Simulation summary

compound	symmetry	case	method	remark	result	measured
SrCa$_2$Pt	Pnma	neutral $\mathrm{O_{i}}$ center, pure-element reservoirs, 32-atom supercell	LAK	doubtful: it includes the strain energy of another functional's geometry	defect formation energy -5.77 eV	-
ordered In$_{0.5}$Al$_{0.5}$S	Pnma	neutral $\mathrm{v_{S}}$ center (3-fold site), 32-atom simulation cell	r2SCAN+rVV10	-	theoretical maximum gap around the Fermi energy 0.632 eV; theoretical HOMO-LUMO gap 0.632 eV	-
Pd7CuAs2	I4/mmm	(100) surface, 7.9 Å film	r2SCAN meta-GGA	-	surface energy 1.21 J/m2	-
Au$_2$Ag$_3$	-	slab cut parallel to the (0001) plane, ~12 Å slab cut parallel to the {111} planes of the cubic parent structure	HSE06 hybrid DFT	-	near-Fermi-level density of states (DOS, window half-width ≈ 0.2 eV) 0.234 states/eV per atom	-
HgAt2	P42/nmc	In substituting for Hg, 1 in 8	rVV10	-	energy of substitution -0.26 eV	-
SrMgAgSn2	I-4m2	(100) surface, 13.8 Å film	HSE06 hybrid DFT	-	WF 3.58 eV	-
K2FeCuC6N6	P-1	neutral N vacancy (site 3 of 3), 32-atom cell	MS0	-	total spin magnetic moment of the cell 1 Bohr magnetons; maximum local spin moment 0.665 Bohr magnetons	-
TiMnSe$_4$	C2/m	-	PET-OMat-S (machine-learned potential)	doubtful: it includes the strain energy of another functional's geometry	E$_{form}$ -0.78 eV per atom	-
Cu11Sb3	Pm	neutral Sb vacancy (site 1 of 3), 28-atom cell	r2SCAN meta-GGA	-	near-Fermi-level density of states (DOS, window half-width ≈ 0.4 eV) 0.272 states/eV per atom	-
TaVMo2O11	R3m	sheet, 1 layer	HSE06+D3	-	nearest-neighbor distance averaged over all atoms 1.760 Å; thickness between the outermost atoms 8.960 Å; lattice parameter a 5.518 Å	-
CdHgZn3Te5	Cm	(010) surface, 6.6 Å film	GGA-PBEsol	-	theoretical E$_g$ 1.48 eV	-
Ti$_3$TaNb (110) surface	C2/m	9.6 Å thick	GGA-PBEsol	-	surface energy 2.25 J/m2	-
CdHg$_2$Zn$_3$Te$_6$	P31m	-	GGA-PBEsol	-	calculated density 6.563 g/cm3; nearest-neighbor distance averaged over all atoms 2.682 Å; lattice parameter a 7.671 Å; lattice parameter c 7.325 Å; average bond length from Cd to its 4 closest atoms 2.779 Å; average bond length from Hg to its 4 closest atoms 2.789 Å	-
H3GaNF3	C2	-	evGW0@r2SCAN	-	theoretical maximum gap around the Fermi energy 10.03 eV; theoretical HOMO-LUMO gap 10.03 eV	-
Ca$_2$RuZn$_3$	R$\bar{3}$m	$\mathrm{Sr_{Ca}}$ center, on 1 of 8 sublattice sites	PET-OMAD-S (machine-learned potential)	-	energy of substitution 0.56 eV	-
SrAl	-	slab cut parallel to the (11$\bar{2}$0) plane, approximately 9 Å thick	GGA-PBEsol	-	near-Fermi-level density of states (DOS, window half-width ≈ 0.2 eV) 1.081 states/eV per atom	-
TiMoCoAl	F$\bar{4}$3m	$\mathrm{Nb_{Ti}}$ center, 25% Nb doping	PBEsol+DMFT	-	maximum long-time d-shell magnetic moment in the paramagnetic phase 0.457 Bohr magnetons; maximum instantaneous local moment of a d shell 1.734 Bohr magnetons	-
HfNbCr4	F-43m	Co substituting for Cr, 1 in 16	r2SCAN+rVV10	-	near-Fermi-level density of states (DOS, window half-width ≈ 0.4 eV) 0.847 states/eV per atom	-
Ti$_4$CoCu$_3$	I4mm	neutral $\mathrm{Ti_{Cu}}$ center (next to 4 Co, 4 Cu and 6 Ti), pure-element reservoirs, 32-atom supercell	HSE06 hybrid DFT	doubtful: it includes the strain energy of another functional's geometry	defect formation energy 1.19 eV	-
SrPd$_5$Bi$_2$ (001) surface	Immm	5.7 Å thick	optB86b-vdW	doubtful: it includes the strain energy of another functional's geometry	surface energy 1.11 J/m2	-
LaYNiCu (110) surface	Amm2	8.5 Å thick	r2SCAN meta-GGA	-	nearest-neighbor distance averaged over all atoms 2.620 Å; height difference between the highest and lowest nuclei in the film 8.642 Å; minimum atomic pair distance r$_{min}$ 2.318 Å	-
Ir$_2$NiO$_6$	P4$_2$/mnm	-	HISS	-	near-Fermi-level density of states (DOS, window half-width ≈ 0.4 eV) 0.173 states/eV per atom; spin polarisation of the electronic states near the Fermi level 76.54 %; maximum local spin moment 1.693 Bohr magnetons	-
PtNi$_3$Si$_4$	P2$_1$/m	$\mathrm{Sb_{Si}}$ center (next to 6 Ni and 2 Si), on 1 of 16 sublattice sites	HISS	-	near-Fermi-level density of states (DOS, window half-width ≈ 0.4 eV) 0.208 states/eV per atom	-
La$_4$Ag$_3$Sn	I4/mmm	-	OFR2	-	near-Fermi-level density of states (DOS, window half-width ≈ 0.4 eV) 1.038 states/eV per atom	-
Au8CuGe2	C2/m	-	r2SCAN meta-GGA	-	near-Fermi-level density of states (DOS, window half-width ≈ 0.4 eV) 0.288 states/eV per atom	-
RhPt$_2$Al$_3$ (110) surface	P4/mmm	10.3 Å thick	GGA-PBEsol	-	surface energy 1.53 J/m2	-
NaGeP	P3m1	neutral $\mathrm{v_{Ge}}$ center, pure-element reservoirs, 72-atom supercell	SevenNet-l3i5+D3(BJ) (machine-learned potential)	-	defect formation energy 1.32 eV	-
InAl$_5$N$_5$P	Cm	neutral $\mathrm{Li_{i}}$ center, pure-element reservoirs, 36-atom supercell	HSE06 hybrid DFT	doubtful: it includes the strain energy of another functional's geometry	defect formation energy 1.66 eV	-
Zr$_3$Fe (100) surface	Cmcm	4.9 Å thick	HSE06 hybrid DFT	-	near-Fermi-level density of states (DOS, window half-width ≈ 0.2 eV) 0.467 states/eV per atom; spin polarisation of the electronic states near the Fermi level -30.23 %; maximum local spin moment 2.712 Bohr magnetons	-
KCoCl$_3$ (10$\bar{1}$0) surface	P6$_3$/mmc	5.9 Å thick	SCAN+rVV10	-	net magnetic moment μ 0.60 Bohr magnetons per atom	-
SrAgZn$_2$In	Imm2	-	GGA-PBEsol	-	atomic volume 22.0 Å³ per atom	-
ε-InSe	P$\bar{6}$m2	-	GLLB-SC	-	theoretical smallest direct gap 1.008 eV	band gap = 1.31 eV (4 K, near-band-edge photoluminescence peak)